Simulation summary

SrS$_{2}$ (strontium disulfide) [I4/mcm, tetragonal], at 4.5 GPa; HSE12; computed band gap 2.7 eV [observed: SrS2 (C2/c): band gap 2.47 eV (nanostructure, diffuse reflectance)]
Tl$_{3}$Ga$_{3}$S$_{3}$Te$_{2}$Se [P31m, trigonal]; r²SCAN+D3(BJ); volume 28 Å³ per atom
ZrNi$_{2}$Si$_{2}$ [I4/mmm, tetragonal], +1.5% uniaxial strain along [001]; DFT (PBEsol); volume 13 Å³ per atom [observed: unstrained ZrNi2Si2 (I4/mmm): volume 13.61 Å³/atom (diffraction)]
InAl$_{4}$Sb$_{5}$ [I$\bar{4}$, tetragonal], on the lattice of GaAl4Sb5; evGW0@r²SCAN; computed band gap 1.7 eV
HfTaCd [P4/nmm, tetragonal]; r2SCAN meta-GGA; resistivity from phonons at 300 K (in the basal plane) 30.82 μΩ cm; resistivity from phonons at 300 K (along c) 83.13 μΩ cm; electron-phonon coupling constant λ 0.576; electrons' mean free path at 300 K 5.431 nm
MnPt (platinum manganese) [Pmma, orthorhombic]; DFT (PBEsol) (remark: not the ground state; doubtful); mean Fermi velocity 5.027 10⁵ m/s
La$_{2}$Pt$_{2}$Hg [Immm, orthorhombic]; HSE06 hybrid DFT; computed band gap 0.0 eV
InSnSb [P3m1, trigonal], on the lattice of AuSnSb; DFT (PBEsol); density of states within about 0.2 eV of the Fermi level 0.402 states/eV per atom
BeAg2SiO4 [I-4]; r2SCAN meta-GGA; hole mass (harmonic mean over directions) 2.809 m_e
Sc3TiIn4 [I4/mmm]; SevenNet-l3i5 (machine-learned potential); shear modulus (Hill average) 25.31 GPa; Young's modulus (Hill average) 68.22 GPa; elastic constant C11 108.7 GPa; elastic constant C12 46.80 GPa; elastic constant C13 65.64 GPa; elastic constant C33 98.15 GPa
Ta2ZrSi6 [C222]; PET-OMat-S (machine-learned potential); energy of formation -0.5 eV per atom
In2Si2O7 [C2/m], -0.8% uniaxial strain along [010]; r2SCAN meta-GGA; static permittivity 9
Mn$_{4}$Co$_{4}$BiSb$_{3}$ [P$\bar{4}$3m, cubic]; r2SCAN meta-GGA (remark: doubtful); density of states within about 0.4 eV of the Fermi level 0.608 states/eV per atom; spin polarisation near the Fermi level 55.99 %; shear modulus (Hill average) 57.34 GPa; Young's modulus (Hill average) 143.5 GPa; elastic constant C11 172.6 GPa; elastic constant C12 57.69 GPa
Cd3PbSe4 [Pm-3m]; HSE06 hybrid DFT; transverse speed of sound in a polycrystal 2.003 km/s; elastic Debye temperature 228.9 K
SrCdAsI [R$\bar{3}$m, rhombohedral], -2% biaxial strain in the (0001) plane; PET-OMat-S+D3(BJ) (machine-learned potential); volume 31 Å³ per atom
CdSn$_{4}$O$_{5}$ [I$\bar{4}$m2, tetragonal]; DFT (PBEsol); density 6.029 g/cm³; mean distance to the nearest neighbour 2.202 Å; lattice constant a 3.606 Å; lattice constant c 28.26 Å; mean distance from the Sn site to its 4 nearest neighbours 2.313 Å
Li$_{5}$PS [P4/mmm, tetragonal], +1.6% uniaxial strain along [001]; HSE06 hybrid DFT; computed smallest direct gap 2.904 eV
PtNi [R$\bar{3}$m, rhombohedral]; DFT (PBEsol); volume 13 Å³ per atom
Mg3Ca [Pm-3m], on the lattice of Mg3Y; r2SCAN meta-GGA; resistivity at 300 K 7 μΩ cm
Li$_{4}$SSe [R$\bar{3}$m, rhombohedral]; r2SCAN meta-GGA; volume 16 Å³ per atom
Be$_{2}$SnSiAs$_{4}$ [I$\bar{4}$, tetragonal], -1.6% biaxial strain in the (110) plane; DFT (PBEsol); energy relative to the unstrained cell 5.456 meV/atom; mean in-plane stress, positive in tension -2.738 GPa
La4RuIrAg2 [Pm]; vdW-DF-C09; density of states within about 0.4 eV of the Fermi level 0.678 states/eV per atom; energy of mixing from La2IrAg and La2RuAg in the P21/m structure -1.707 meV/atom
ScInBiO$_{2}$ [I4mm, tetragonal], +2.4% biaxial strain in the (001) plane, other dimensions held; DFT-LDA; density of states within about 0.2 eV of the Fermi level 0.250 states/eV per atom
GeSe (germanium selenide) [R$\bar{3}$m, rhombohedral]; DFT-LDA; lowest optical phonon at the zone centre (negative if imaginary) 75.88 cm⁻¹